First-principles data

formula & symmetry & case & theory & remark & result & measured \\
\hline
wurtzite AgBr & - & Cl replacing Br (ClBr), 1 in 24 & r²SCAN+D4 & - & calculated widest gap near the Fermi level 1.566 eV; calculated gap between filled and empty levels 1.566 eV & undoped AgBr (Fm-3m): band gap = 2.5 eV (powder, UV-vis diffuse reflectance) \\
MnSbSe2I & C2/m, #12 & Sn replacing Sb (SnSb), 16.7% Sn & HSE06 hybrid DFT & doubtful: the k-mesh, or the interpolation on it, may be too coarse & calculated widest gap near the Fermi level 1.507 eV; largest spin moment on one atom 4.536 μB & - \\
Si7Ge & P-43m & - & HSE06@PBE & - & calculated widest gap near the Fermi level 0.960 eV; calculated gap between filled and empty levels 0.960 eV & - \\
HgSO4 & - & sheet & HSE06@PBE & doubtful & calculated widest gap near the Fermi level 4.016 eV & - \\
GaSe & P-6m2, #187 & - & PBE+D3(BJ) & - & calculated widest gap near the Fermi level 0.786 eV; calculated gap between filled and empty levels 0.786 eV & band gap = 2.0 eV (300 K) \\
malayaite (CaSnSiO5) & - & Ga replacing Si (GaSi), 1 in 4 & DFT (PBEsol) & - & calculated widest gap near the Fermi level 3.217 eV; calculated gap between filled and empty levels 0.000 eV & - \\
tetragonal SrTiO3 & - & neutral Ti-site vacancy (VTi), 40-atom cell & HSEsol & - & calculated widest gap near the Fermi level 1.902 eV; calculated gap between filled and empty levels 0.000 eV; largest spin moment on one atom 0.469 μB & undoped SrTiO3 (perovskite, I4/mcm): band gap = 3.22 eV (single crystal, 8 K, photoluminescence) \\
YInSSe2 & - & Ca substituting for Y in a sheet, 25% Ca & HSEsol & - & calculated widest gap near the Fermi level 2.140 eV; calculated gap between filled and empty levels 0.000 eV & - \\
alpha-quartz GeO2 & P3121, #152 & Ga replacing Ge (GaGe), 16.7% Ga & HSE06 hybrid DFT & doubtful: the result may owe much to the strain of another method's geometry & calculated widest gap near the Fermi level 3.110 eV; calculated gap between filled and empty levels 1.664 eV; largest spin moment on one atom 0.414 μB & undoped GeO2 (hexagonal, quartz type, P3121): band gap = 6.6 eV \\
ordered Mg0.75Zn0.25O & R-3m, #166 & neutral O interstitial (O_i), 32-atom cell & HSEsol & - & calculated widest gap near the Fermi level 4.704 eV; calculated gap between filled and empty levels 4.704 eV & - \\
ordered In0.5Al0.5Sb & Cm, #8 & Hf replacing In (HfIn) (site 1 of 2), 25% Hf & DFT (PBEsol) & - & calculated widest gap near the Fermi level 0.588 eV; calculated gap between filled and empty levels 0.000 eV & - \\
Sb2Se2Te & - & sheet, under +1.5% of biaxial strain in its plane & DFT (PBE) & - & calculated widest gap near the Fermi level 0.549 eV; calculated gap between filled and empty levels 0.549 eV & - \\
ordered In0.5Ga0.5S & R3m, #160 & - & rSCAN & - & calculated widest gap near the Fermi level 1.336 eV; calculated gap between filled and empty levels 1.336 eV & - \\
ZrSiC2 & R3m, #160 & - & HSE06 hybrid DFT & - & calculated widest gap near the Fermi level 1.896 eV; calculated gap between filled and empty levels 1.896 eV & - \\
YScInN3 & P3m1, #156 & - & HSE06 hybrid DFT & - & calculated widest gap near the Fermi level 2.015 eV; calculated gap between filled and empty levels 2.015 eV & - \\
ordered Bi2S1.5Te1.5 & P-1, #2 & - & HSE03 & - & calculated widest gap near the Fermi level 0.430 eV; calculated gap between filled and empty levels 0.430 eV & Bi2S1.5Te1.5 (alloy, R-3m): band gap = 0.2 eV (ARPES at 10-80 K) \\